{"formula": "cubic perovskite TaAgO3", "xc": "DFT-PBE", "V/N [A^3/atom]": 12.7, "observed": "TaAgO3 (R3c): volume = 12.10 Å³/atom (diffraction)"}
{"formula": "SnIn", "sg": "#194", "xc": "DFT-PBEsol", "V/N [A^3/atom]": 28.2}
{"formula": "Mo4NbTi", "sg": "#10", "case": "1.5 GPa", "xc": "PET-OMAD-S (machine-learned potential)", "V/N [A^3/atom]": 15.5}
{"formula": "AlGaP2N4", "sg": "#25", "xc": "DFT (LDA)", "V/N [A^3/atom]": 10.7}
{"formula": "SnInPt", "sg": "#216", "case": "uniaxially strained by +1.2% along [001]", "xc": "PET-MAD-S 1.6 (machine-learned potential)", "V/N [A^3/atom]": 22.1}
{"formula": "AgRbO", "sg": "#139", "case": "-1.5% (001) biaxial strain", "xc": "DFT-PBE", "V/N [A^3/atom]": 25.2, "observed": "unstrained AgRbO (I4/mmm): volume = 23.74 Å³/atom (diffraction)"}
{"formula": "BiSbTe3", "sg": "#10", "case": "uniaxially strained by +2% along [010]", "xc": "PBE+D3", "V/N [A^3/atom]": 34.6}
{"formula": "H2CoSeO5", "sg": "#15", "case": "-2% (001) biaxial strain", "xc": "PET-OMat-S (machine-learned potential)", "V/N [A^3/atom]": 10.9}
{"formula": "NbTaP2", "sg": "#44", "case": "+1% (001) biaxial strain", "xc": "SevenNet-l3i5 (machine-learned potential)", "V/N [A^3/atom]": 16.2}
{"formula": "h-ScN", "sg": "P63/mmc", "xc": "DFT-PBEsol", "V/N [A^3/atom]": 13.2, "observed": "ScN (Fm-3m): volume = 11.39 Å³/atom (diffraction)"}
{"formula": "SiGe", "sg": "#51", "xc": "PET-OMAD-S (machine-learned potential)", "V/N [A^3/atom]": 21.3}
{"formula": "GeBiSbTe4", "sg": "#12", "case": "-2% (001) biaxial strain", "xc": "DFT-PBE", "V/N [A^3/atom]": 30.8}
{"formula": "PbCdTe2O6", "sg": "Pm", "xc": "MACE-MPA-0 (machine-learned potential)", "V/N [A^3/atom]": 16.9}
{"formula": "Ge2STe", "sg": "#160", "case": "+1.5% (10-10) biaxial strain", "xc": "MACE-MPA-0 (machine-learned potential)", "V/N [A^3/atom]": 25.1}
{"formula": "AlInB2N4", "sg": "#6", "case": "+1% (010) biaxial strain", "xc": "DFT-PBE", "V/N [A^3/atom]": 10.7}
{"formula": "MgCuO2", "sg": "P-6m2", "xc": "SevenNet-0 (machine-learned potential)", "V/N [A^3/atom]": 11.3}